crystal & symmetry & system & experiment & method & mean atomic volume [Å^3/atom] \\
\hline
orthorhombic C2FeMn5 & Pmn21 & - & - & r2SCAN & 8.9 \\
monoclinic C2NSc6 & C2/m & - & - & PET-OMat-S (machine-learned potential) & 17.2 \\
tetragonal titanium monophosphide & I41md & - & - & PBEsol & 15.1 \\
orthorhombic AlB3Sb4 & Amm2 & - & - & r2SCAN & 21.0 \\
trigonal Hg3SSe5Zn3 & P3m1 & - & - & Stillinger-Weber (force field) & 24.8 \\
monoclinic AlGaO3 & C2/c & biaxially strained by -0.8% in the (001) plane & - & r2SCAN & 9.7 \\
cubic Cr5CuSe8 & F-43m & biaxially strained by -2.4% in the (001) plane & - & r2SCAN & 20.2 \\
monoclinic Mo4NbW2 & C2/m & uniaxially strained by +1.6% along [001] & - & PBEsol & 15.8 \\
Al3Se2S & P3m1 & at 3 GPa & - & rev-vdW-DF2 & 22.2 \\
trigonal ordered PbHg1.5Zn0.5S3 & P3m1 & - & - & B1WC & 26.8 \\
BaPtSi3 & I4mm & - & - & revTPSS & 19.2 \\
D019 InTi3 & P63/mmc & - & - & optB86b-vdW & 17.7 \\
CuSb & P21/m & at 4 GPa & - & PBEsol & 17.6 \\
orthorhombic ordered Cd0.5Hg0.5S & Pna21 & - & - & HSE06 & 25.7 \\
monoclinic Ag2CdGeSe3Te & Cm & - & - & r2SCAN & 27.8 \\
orthorhombic ordered In0.25Al0.75As0.25Sb0.75 & Amm2 & - & - & r2SCAN & 29.2 \\
orthorhombic In2Ir2MgNiZr3 & Amm2 & - & - & HSE06 & 18.2 \\
tetragonal Al8Cu4Np & I4/mmm & biaxially strained by +4.5% in the (001) plane & - & r2SCAN & 16.0 \\
WMoIrCu & Pmm2 & at 5 GPa & - & r2SCAN & 14.1 \\
hexagonal MgPbSe3Zn & P63mc & at 6 gigapascals & - & HSE06 & 25.7 \\
monoclinic ordered Ge0.5Sn0.5S0.25Te0.625Se0.125 & P2/m & biaxially strained by -1.5% in the (001) plane & - & PBEsol & 25.4 \\
Ga7N3P3As & Imm2 & - & - & PBEsol & 16.2 \\
L12 Pt3Sn & Pm-3m & - & volume = 16.00 Å³/atom (diffraction) & PET-MAD-S 1.6 (machine-learned potential) & 16.2 \\
monoclinic Co3MnPt2 & C2/m & - & - & PBEsol & 12.4 \\
orthorhombic AgCuHf2K2S6 & Amm2 & - & - & rev-vdW-DF2 & 21.6 \\
trigonal Ge2Pt2Zn & P-3m1 & at 6 gigapascals & - & r2SCAN & 16.1 \\
TaRhPdZn & I-4m2 & - & - & PET-OMat-S (machine-learned potential) & 15.1 \\
monoclinic FN2Rb2 & C2/m & - & - & PET-MAD-S 1.6 (machine-learned potential) & 21.5 \\
monoclinic Co4CuNiPt4 & Cm & at 3 gigapascals & - & PBEsol & 12.5 \\
monoclinic Hf2PtS2Se4 & Cm & - & - & r²SCAN+D3(BJ) & 23.2 \\
K4TiVF10 & C2/m & - & - & MACE-MPA-0 (machine-learned potential) & 18.0 \\
hexagonal Ga2Pt4ScTa & P-6m2 & at 6 gigapascals & - & HSE06 & 16.1 \\